DFT results

We ran r2SCAN on RuCoNiGe6 (P3m1) and found that its volume is 16 Å³/atom. We ran PET-OMat-S (machine-learned potential) on CoPdSi2 (Pmc21) and found that its volume is 13 Å³/atom. We ran PET-MAD-S 1.6+D3(BJ) (machine-learned potential) on 2H-SiC (P63mc) (uniaxial strain ∥ [1-100]: -1%) and found that its volume is 10 Å³/atom. Experiment gives unstrained SiC (P63mc) a volume of 10.34 Å³/atom (diffraction). We ran SevenNet-l3i5 (machine-learned potential) on Sr6SnGeO2 (Imm2) and found that its volume is 27 Å³/atom. When B2 NiAl is calculated with PBE, the volume is 12 Å³/atom. Experimentally, it has a volume of 11.96 Å³/atom (diffraction). When TiV3O8 (P2/m) (under 10 GPa) is calculated with PET-OMat-S (machine-learned potential), the volume is 10 Å³/atom. We ran optB86b-vdW on rock-salt ScN (Fm-3m) and found that its volume is 11 Å³/atom. In experiments on it, the volume is 11.46 Å³/atom (diffraction). When Co3Ni3Sn4TeS3 (Cm) (-2.4% uniaxial strain along [010]) is calculated with PBE, the volume is 17 Å³/atom. We ran WC on Ag2Ta2P3Cl3 (Amm2) and found that its volume is 19 Å³/atom. We ran PET-OMat-S (machine-learned potential) on HfTi2CN2 (P3m1) and found that its volume is 11 Å³/atom. When Ga3PAs2 (Pmm2) ((100) in-plane biaxial strain of +3%) is calculated with PBEsol, the volume is 23 Å³/atom. When chalcopyrite ZnSnAs2 is calculated with PET-OMat-S (machine-learned potential), the volume is 26 Å³/atom. As measured, ZnSnAs2 (I-42d) has a volume of 25.04 Å³/atom (diffraction).